Computed values

Formula  Symmetry  System  Method  Remark  Result  lab value
ZrTaCoSi₂  I4̄m2, No. 119  -  DFT (r2SCAN)  -  density of electronic states g(E) within roughly 0.4 eV on either side of the Fermi level 0.547 states/eV per atom; near-E_F spin polarization 2.11 %; maximum spin magnetic moment on a single atom 1.522 Bohr magnetons  -
HgGaTeI  P3m1, No. 156  two-dimensional crystal, thickness 1 layer  HSEsol  -  m_e* 0.13 m_0  -
IrAsTe  P2₁3, No. 198  (001) surface plane, 15.4 Å slab  DFT-PBEsol  -  specific surface energy 1.3 J/m²  -
La₆NO₅  C2/m, No. 12  (010) surface plane, 5.4 Å slab  HSEsol  -  electron work function 2.6 eV  -
sulphotsumoite (Bi₃Te₂S)  -  Ti dopant on a Bi site (next to 3 Bi), 1 out of 18  HSEsol  doubtful  total spin moment per cell 1 Bohr magnetons  -
Y₂CuGa  Fm3̄m, No. 225  (110) surface plane, 4.9 Å slab  SevenNet-0 (machine-learned potential)  -  specific surface energy 0.7 J/m²  -
Ca₂Pt₇CuP₃  I4̄m2, No. 119  neutral vacant Ca site, 26-atom cell, μ_i = μ_i(pure element)  r2SCAN+SOC  doubtful: it includes the strain energy of another functional's geometry  formation energy 4.1 eV  -
Y2NiF8  C2/m  -  PET-OMat-S (machine-learned potential)  -  volume per atom 13 Å^3/atom  -
Ag2GaGeTe4  I-4  neutral Ga vacancy, 32-atom cell, from the pure elements  optB86b-vdW  doubtful: it includes the strain energy of another functional's geometry  formation energy 0.3 eV  -
Zr₃S₅Te  P31m, No. 157  two-dimensional crystal, thickness of 3 layers  HSE06+D3  -  theoretical E_g 1.4 eV  -
Ca5Bi3  P63/mcm  Cd substituting for Bi, 1 in 12  DFT (r2SCAN)  -  substitution energy 2.1 eV  -
NaBi2TaO6  R3  neutral Ta vacancy, 40-atom cell, from the pure elements  DFT-PBEsol  doubtful  formation energy 12.9 eV  -
MgMoF₆  C2/m, No. 12  two-dimensional crystal, thickness 1 layer  vdW-DF-C09  -  electron work function 6.1 eV  -
Pd3In  Pm-3m  Re substituting for Pd, 1 in 24  DFT (r2SCAN)  doubtful  substitution energy 2.2 eV  -
Cd₃ZnO₄  Cmmm, No. 65  neutral vacant O site (next to 5 Cd and 1 Zn), supercell size: 32 atoms  hybrid DFT (HSE06)  -  theoretical largest eigenvalue gap in the neighborhood of the Fermi level 0.574 eV; theoretical energy separation between the highest filled and lowest empty states 0.574 eV  undoped Cd3ZnO4 (alloy, Fm-3m): optical gap = 2.8 eV
In₆GaBi₂  C2/m, No. 12  (110) surface plane, 9.3 Å slab  r2SCAN+D4+SOC  doubtful: it includes the strain energy of another functional's geometry  specific surface energy 0.4 J/m²  -
La₄HfAs₅  I4, No. 79  (110) surface plane, 13.3 Å slab  MS1  -  electron work function 2.6 eV  -
tungsten diboride (WB₂)  R3̄m, No. 166  (112̄0) surface plane, 4.5 Å slab  r2SCAN+SOC  -  density of electronic states g(E) within roughly 0.2 eV on either side of the Fermi level 0.153 states/eV per atom  -
Heusler ErPd₂In  -  (110) surface plane, 9.4 Å slab  CHGNet 0.3.0 (machine-learned potential)  -  specific surface energy 0.6 J/m²  -
NiWO4  P2/c  -  SCAN+rVV10  not the ground state  theoretical E_g 1.6 eV  band gap = 3.0 eV (monoclinic wolframite, powder, 300 K, optical absorption)
Ag₂Zn₂TeO₆  C2/m, No. 12  (010) surface plane, 13.8 Å slab  N12-SX  -  theoretical minimum vertical band gap 2.313 eV  -
PtPd2Au  C2/m  In substituting for Au, 1 in 9  DFT-PBEsol  -  substitution energy -1.3 eV  -
Mn₃FeSe₄F₄  P3m1, No. 156  -  r2SCAN+rVV10  doubtful: it includes the strain energy of another functional's geometry  heat of formation -1.5 eV per atom  -
rorisite (CaFCl)  -  neutral vacant Ca site, +1.2% biaxial strain in the (001) plane, 24-atom supercell  r2SCAN+rVV10  -  total spin moment per cell 2 Bohr magnetons; maximum spin magnetic moment on a single atom 0.335 Bohr magnetons  -